DFT results

formula & symmetry & system & method & computed VBM–CBM gap [eV] & observed \\
\hline
GeSi2N4 & Cc, no. 9 & under uniaxial strain of -2.4% in the [010] direction, other dimensions fixed & HSE06@PBE & 4.96 & - \\
RuCo2 & P-3m1, no. 164 & fixed RuIr2 cell & GGA-PBE & 0.00 & - \\
ScN & P63mc, no. 186 & fixed InN cell & BLYP & 2.73 & unstrained ScN (Fm-3m): band gap 0.9 eV \\
fluorite-type SrCl2 & - & - & HSE06 & 6.61 & band gap 7.5 eV (Cl K and L2) \\